First-principles data

formula; symmetry; system; theory; remark; calculated band gap [eV]; measured
CdHgTe2; Fdd2; -; DFT-HSE06; -; 0.7; -
Ba2Ca3Ag2(110) surface; C2/m; film thickness 8.4 Å; DFT-HSE06; -; 0.0; -
Rb2Sb2Al2O7(10-10) surface; P-3m1; film thickness 14.8 Å; DFT-PBEsol; doubtful: the gap is so narrow that the bands may be crossed or inverted; 0.1; -
RuPtNi3Al5(110) surface; P4mm; film thickness 6.3 Å; HSE12; -; 0.0; -
Sc4ZrN5; Immm; -; DFT-HSE06; -; 0.0; -
Hf2PdAu3(110) surface; P4mm; film thickness 7.4 Å; HISS; -; 0.0; -
Mg6S5Se; C2/m; -; HSE12s; -; 3.6; -
RbCdInBr6; P312; -; DFT-HSE06; -; 3.9; -
RbAlO2; I-42d; (110) surface, 4.0 Å film; DFT-r2SCAN; -; 3.1; -
Sn2PtS6; C2/m; sheet, 2 layers; HSE12s; -; 2.4; -
K4ZnSb2(10-10) surface; R-3m; film thickness 6.9 Å; HISS+SOC; -; 0.0; -
Ta4NbIr5; P4/mmm; (110) surface, 8.1 Å film; DFT-r2SCAN; -; 0.0; -
WO2(111) surface; Fm-3m; film thickness 14.1 Å; vdW-DF3-opt2; -; 0.0; -
HfZrS2Se2; C2/m; two-dimensional structure, 2-layer stack; SCAN+rVV10; -; 1.0; -
NiBiTe(100) surface; Pmn2_1; film thickness 11.9 Å; rVV10; -; 0.0; -
Li2SiO3; Cmc2_1; -; PBE0@PBE; -; 8.0; -
NiCuAl; Cmcm; (010) surface, 11.7 Å film; HSEsol; -; 0.0; -
In2STe2; Imm2; -; DFT-HSE06; -; 1.9; -
Ga2TeSe; Pnma; sheet, 1 layer; HISS+SOC; -; 2.5; GaTe0.5Se0.5 (alloy, monoclinic, C2/m): band gap 1.8 eV (nanostructure, photoluminescence)
MnRh3Ga2(11-20) surface; P-3m1; film thickness 8.5 Å; DFT-HSE06; -; 0.0; -
ordered PtGe0.5Si0.5(010) surface; Pmc2_1; film thickness 12.0 Å; DFT-r2SCAN; -; 0.0; -
Bi2InSbTe6(010) surface; Imm2; film thickness 6.3 Å; DFT-PBEsol; -; 0.0; -
ScBi2S4Cl; C2/m; (010) surface, 5.9 Å film; HISS; -; 2.0; -
Ru3Co2Ni(11-20) surface; P3m1; film thickness 7.9 Å; DFT-PBEsol; -; 0.0; -
Ga2Se5; C2/m; -; r2SCAN+D3(BJ); -; 1.4; -
BaCdS2; Pnma; -; DFT-PBEsol; -; 1.6; -
SrMgLaIn; F-43m; -; DFT-r2SCAN; -; 0.0; -
HfTiN(001) surface; C2/m; film thickness 9.7 Å; DFT-HSE06; -; 0.0; -
IrNi(10-10) surface; R-3m; film thickness 3.8 Å; DFT-HSE06; -; 0.0; -
Hf3Rh2CuGaAl2(010) surface; Amm2; film thickness 6.2 Å; HISS; -; 0.0; -
PtZnIn; -; (110) slab, film thickness ~11 Å; DFT (LDA); -; 0.0; -
Y4AgZn(110) surface; P4/mmm; film thickness 10.0 Å; DFT-HSE06; -; 0.0; -